Compound  Space group  Case  Theory  Remark  Result  measured
tetragonal Mg$_{2}$SnSiN$_{4}$  I$\bar{4}$2m  -  DFT (PBEsol)  -  static ε$_{r}$ 9.5  -
tetragonal zinc aluminum selenide (ZnAl$_{2}$Se$_{4}$)  P$\bar{4}$2m  +1.5% axial strain in the [110] direction  DFT (r2SCAN)  -  lowest q = 0 optical phonon frequency ν$_{opt}$ (minus sign if imaginary) 87.70 1/cm; mean electronic dielectric constant ε$_{∞}$ 5.678; n$_{∞}$ (orientational average) 2.383  -
monoclinic Ta$_{2}$Rh$_{3}$Au  Pm  -  PET-OMat-S (machine-learned potential)  -  volume per atom 15.9 Å³/atom  -
hexagonal SrRhAs  P6$_{3}$/mmc  -  HSE12s  -  volume per atom 23.0 Å³/atom  -
cubic ZrVRu$_{2}$  Fm$\bar{3}$m  -  AM05  -  heat of formation -0.31 eV atom⁻¹  -
tetragonal Rb$_{2}$PoBr$_{6}$  I4/m  -  hybrid DFT (HSE06)  -  volume per atom 38.5 Å³/atom  -
trigonal GaWCN  P3m1  -  AM05  -  volume per atom 12.1 Å³/atom  -
cubic BaNbO$_{3}$  -  under 15 GPa  DFT (LDA)  -  volume per atom 12.6 Å³/atom  BaNbO3 (Pm-3m) at ambient pressure: volume 13.18 Å³/atom (diffraction)
trigonal LiIrS$_{2}$  P$\bar{3}$m1  -  DFT (LDA)  without LO-TO splitting  highest-frequency Γ mode without LO–TO splitting 367 1/cm  -
rhombohedral Cs$_{2}$AuI  R3m  -  WC  -  volume per atom 50.4 Å³/atom  -
cubic HfIn$_{3}$N$_{4}$  Pm$\bar{3}$m  (110) biaxial strain, ε = +0.8%  DFT (r2SCAN)  -  lowest q = 0 optical phonon frequency ν$_{opt}$ (minus sign if imaginary) 90.22 1/cm  -
rhombohedral Nb$_{2}$Mn$_{3}$Si  R$\bar{3}$m  -  DFT (PBEsol)  -  bulk elastic modulus 238 GPa  -
monoclinic V$_{3}$S$_{3}$SeTe$_{2}$  Cm  in the Mo$_{3}$S$_{3}$SeTe$_{2}$ lattice  DFT (r2SCAN)  -  largest atomic spin magnetic moment 1.030 Bohr magnetons  -
rhombohedral CsNCO  R3m  -  DFT (PBEsol)  -  static ε$_{r}$ 4.6  -
orthorhombic ScAuCu  Cmcm  -  DFT (r2SCAN)  -  EPC constant λ 0.262; electronic mean free path at room temperature 10.12 nm  -
hexagonal Cr$_{5}$Ta  P6/mmm  -  DFT (PBEsol)  -  volume per atom 12.9 Å³/atom  -
rhombohedral La$_{2}$OSeF$_{2}$  R$\bar{3}$m  -  DFT (PBEsol)  -  elastic stiffness coefficient c$_{13}$ 57.11 GPa; elastic stiffness coefficient c$_{33}$ 160.2 GPa; elastic stiffness coefficient c$_{44}$ 46.02 GPa; ν (Hill average) 0.295; longitudinal sound velocity v$_{l}$ (polycrystalline) 5.071 km/s; v$_{t}$ (polycrystal) 2.735 km/s  -
CaMn2Ge2  Fmmm  -  DFT (LDA)  -  magnetic moment 1.30 μ_B/atom  -
monoclinic C$_{2}$Cl$_{4}$S$_{2}$  P2$_{1}$/c  under 6 GPa  r2SCAN+D3(BJ)  -  volume per atom 17.2 Å³/atom  -
BaGa2  Fd-3m  -  DFT (PBEsol)  -  volume per atom 23.7 Å³/atom  -
rhombohedral LaCo$_{2}$Al  R$\bar{3}$m  in the LaPd$_{2}$Al lattice  DFT (PBEsol)  -  magnetic moment 0.33 μ_B/atom  -
tetragonal CaMg$_{2}$Cu$_{3}$  P4/mmm  -  DFT (PBEsol)  -  volume per atom 17.1 Å³/atom  -
orthorhombic MnCo$_{2}$Sn$_{3}$  Cmmm  (100) biaxial strain, ε = +2%  PET-OMat-S (machine-learned potential)  -  lowest q = 0 optical phonon frequency ν$_{opt}$ (minus sign if imaginary) 74.12 1/cm  -
trigonal Mo$_{2}$Al  P$\bar{3}$m1  -  HSE03  -  volume per atom 15.2 Å³/atom  -